Simulation summary

When an ultrathin sheet of MgP2TiS6 (C2, No. 5) (1 ML) is calculated with r2SCAN (remark: not the ground state; doubtful: it includes the strain energy of another functional's geometry), the formation energy is -0.86 eV/atom. We ran rev-vdW-DF2 on Sb_Sn in alpha-SnO (x_Sb = 25%) and found that its density of states within about 0.4 eV of the Fermi energy is 0.217 states/eV per atom. When Ni3Co3Mn2 (P-4m2, No. 115) is calculated with PBE, the unit-cell parameter a is 3.563 Å and the cell parameter along the c axis is 6.984 Å. When ZrCdN2 (R-3m, No. 166) is calculated with PBE, the orientationally averaged effective hole mass (harmonic average) is 0.604 mₑ. We ran r2SCAN on Cd substituting for Ga (next to 4 Sb) in In2Ga2AsSb3 (P1) (1 in 8) and found that its unit-cell parameter a is 4.403 Å, its unit cell dimension b is 7.662 Å, its cell parameter along the c axis is 7.655 Å, its average distance from the dopant site to its 4 nearest neighbors is 2.762 Å and its relative change in volume per atom is 0.503 %. When a (010)-oriented surface of BiTlCl4 (Cmmm, No. 65) (10.1-Å-thick slab) is calculated with LDA, the valence band maximum below the vacuum level is 6.67 eV. Experiment gives bulk InS (orthorhombic, Pnnm) a smallest direct gap of 2.58 eV (single crystal, 10 K, optical absorption). When the (001) surface of orthorhombic InS (Pnnm) (7.9 Å film) is calculated with HSE06@PBE, the calculated E_g^dir is 2.042 eV. We ran PET-OMat-S (machine-learned potential) on the (100) surface of TiNbSi2 (Immm) (7.2 Å film) and found that its specific surface energy is 1.78 J/m². We ran PBE on NiAuSn6Bi2 (C2) and found that its density of states within about 0.4 eV of the Fermi energy is 0.491 states/eV per atom. We ran PBEsol on PbCdSSe (R3m) and found that its orientationally averaged effective hole mass (harmonic average) is 0.455 mₑ. When a (111)-oriented surface of Cu3Au-type Pt3Mn (6.8-Å-thick slab) is calculated with LDA (VWN), the density of states within about 0.2 eV of the Fermi energy is 1.167 states/eV per atom, the spin polarization near the Fermi level is 1.37 % and the largest local spin magnetic moment μ_spin is 3.967 μB. When Zn substituting for Al (site 2 of 5) in Ti4CoAl7 (Pmmm) (14.3% Zn) is calculated with PBEsol (remark: not the ground state), the density of states within about 0.4 eV of the Fermi energy is 0.683 states/eV per atom, the spin polarization near the Fermi level is -8.46 %, the M_tot per cell is 1.161 μB and the largest local spin magnetic moment μ_spin is 0.919 μB. We ran PBE+D3(BJ) on In_Mo in ordered W0.5Mo0.5OS (P-6m2, No. 187) ((0001) biaxial strain ε_∥ = -1% (ordered-cell indexing), 1 of 4 sublattice sites) and found that its substitution energy is 4.17 eV. When a neutral Ni vacancy in CoPt2Ni (P2/m) (32-atom cell) is calculated with r2SCAN, the density of states within about 0.4 eV of the Fermi energy is 0.862 states/eV per atom, the spin polarization near the Fermi level is -59.03 %, the M_tot per cell is 29 μB and the largest local spin magnetic moment μ_spin is 2.212 μB. As measured, CdTe (F-43m) has a volume of 34.01 Å³/atom (diffraction). We ran r2SCAN on hexagonal CdTe and found that its volume per atom is 35.3 Å³/atom. When V_Ir (q = 0) in PdIrGe (P4/nmm, No. 129) (24-atom supercell, elemental reference states) is calculated with MACE-MPA-0 (machine-learned potential) (remark: doubtful: the cell's symmetry or starting geometry may have kept it from a lower structure), the formation enthalpy is 0.10 eV.